1. V (Pm-3n): SevenNet-0 (machine-learned potential) volume 13.5 A^3/atom [experimental value: V (Im-3m): volume 13.89 Å³/atom (diffraction)]
2. α-titanium: TM volume 17.1 A^3/atom [experimental value: volume 17.66 Å³/atom (diffraction)]